First-principles data

## CsCl-type RuSi (Pm-3m, #221)
PBE results
volume per atom: 12.7 Å^3/atom

## CsCl-type MgPd (Pm-3m), +3% uniaxial strain along [001]
r2SCAN results
volume per atom: 15.6 Å^3/atom
experiment: unstrained MgPd (Pm-3m): volume = 15.78 Å³/atom (diffraction)

## AlBa4FeNb2O12 (Amm2, #38), ε_[010] = +3%, uniaxial
PBE results
volume per atom: 13.7 Å^3/atom

## cubic Hf3N4 (I-43d, #220)
PET-MAD-S 1.6 (machine-learned potential) results
volume per atom: 10.8 Å^3/atom
experiment: volume = 10.75 Å³/atom (diffraction)

## NiZn3 (Pm-3m)
PET-OMat-S (machine-learned potential) results
volume per atom: 13.1 Å^3/atom

## AlMn2W (Fm-3m, #225)
PET-OMat-S (machine-learned potential) results
volume per atom: 12.9 Å^3/atom

## Hg3SSeTe (P3m1)
PBEsol results
volume per atom: 29.6 Å^3/atom

## Hf5N7Zr2 (C2/m, #12), at a pressure of 3 GPa
PBE results
volume per atom: 11.7 Å^3/atom